First-principles data

Within r2SCAN meta-GGA, HfO2 [P42/nmc] is found to have a cell volume per atom of 11.1 Å^3/atom. As measured, HfO2 (P21/c) has a volume of 11.53 Å³/atom (diffraction). Within EAM (force field), Ni2Pt2Co [Imm2] is found to have a cell volume per atom of 12.4 Å^3/atom. Within PET-MAD-S 1.6+D3(BJ) (machine-learned potential), Cs4HFI2 [Cmmm] is found to have a cell volume per atom of 40.6 Å^3/atom. Mo2CoPtSi8 [P2/m] was studied in DFT-LDA, where its cell volume per atom equals 14.6 Å^3/atom.